Formula; Symmetry; System; Theory; Remark; Result; observed
W2Rh2C; R-3m, no. 166; biaxially strained by -2.25% in the (0001) plane; PET-OMAD-S (machine-learned potential); -; "energy relative to the unstrained cell 23.12 meV/atom; mean in-plane stress, positive in tension -13.30 GPa"; -
AgAlO2; P63/mmc, no. 194; biaxially strained by +4.5% in the (0001) plane; WC; -; "energy relative to the unstrained cell 44.85 meV/atom; mean in-plane stress, positive in tension 13.12 GPa"; -
Ba2AlNbO6; Fm-3m, no. 225; -; PBE; -; lowest optical phonon at the zone centre (negative if imaginary) 136.8 cm⁻¹; -
ordered Si2.25Ge0.75N4; P1, no. 1; biaxially strained by -0.5% in the (100) plane; HSE06@PBE; -; calculated band gap 5.37 eV; -
wurtzite AlN; P63mc; -1.6% uniaxial strain along [11-20]; PBE+D3(BJ); -; "hole mass (harmonic mean over directions) 0.631 m_e; energy relative to the unstrained cell 2.646 meV/atom; uniaxial stress, positive in tension -5.144 GPa"; -
NiPS3; C2/m, no. 12; +3.6% shear deformation between [010] and [001]; rev-vdW-DF2; -; net moment 0.00 μB per atom; -
V2SnSiH2; Pmm2, no. 25; -; r2SCAN; doubtful: it includes the strain energy of another functional's geometry; energy of formation -0.03 eV per atom; -
NaNbO3; R3m; +1.6% uniaxial strain along [0001]; GW (G₀W₀@PBE); -; calculated band gap 4.06 eV; unstrained NaNbO3 (Pbcm): band gap = 3.48 eV
NbSiC2; P3m1, no. 156; -; PBEsol; -; energy of formation 0.08 eV per atom; -
ordered PtSn0.5Si0.5; Pmn21, no. 31; biaxially strained by +1% in the (001) plane; PET-OMAD-S (machine-learned potential); -; volume 17.1 Å³ per atom; -
ordered MoS1.25Se0.75; P3m1, no. 156; +2% (0001) biaxial strain, out-of-plane dimension fixed; GFN1-xTB (tight binding); doubtful: it relaxed to a cell whose proportions differ from the given one's by over 8%; "energy relative to the unstrained cell 8.036 meV/atom; mean in-plane stress, positive in tension 3.309 GPa"; -
SnSi2O6; C2/c, no. 15; biaxially strained by +1% in the (100) plane; PBEsol; -; volume 12.4 Å³ per atom; -
cubic perovskite KNbO3; -; -; MACE-MPA-0 (machine-learned potential); -; volume 13.4 Å³ per atom; KNbO3 (P4mm): volume = 12.98 Å³/atom (diffraction)
AuCu3-type ThSn3; -; biaxially strained by -3% in the (001) plane; PBEsol; doubtful; "density of states within about 0.2 eV of the Fermi level 0.670 states/eV per atom; mean Fermi velocity 5.996 10⁵ m/s; energy relative to the unstrained cell 11.80 meV/atom"; -
CrBr2; P-1; -0.5% biaxial strain in the (001) plane; PBE+D3(BJ); -; "longest distance from Cr to its first shell of neighbours 2.523 Å; strain normal to the (001) plane 0.382 %"; -
ordered In0.5Al0.5Sb; Pmn21, no. 31; biaxially strained by -1.5% in the (100) plane; PBEsol; -; "longest distance from In to its first shell of neighbours 2.800 Å; strain normal to the (100) plane 1.175 %"; -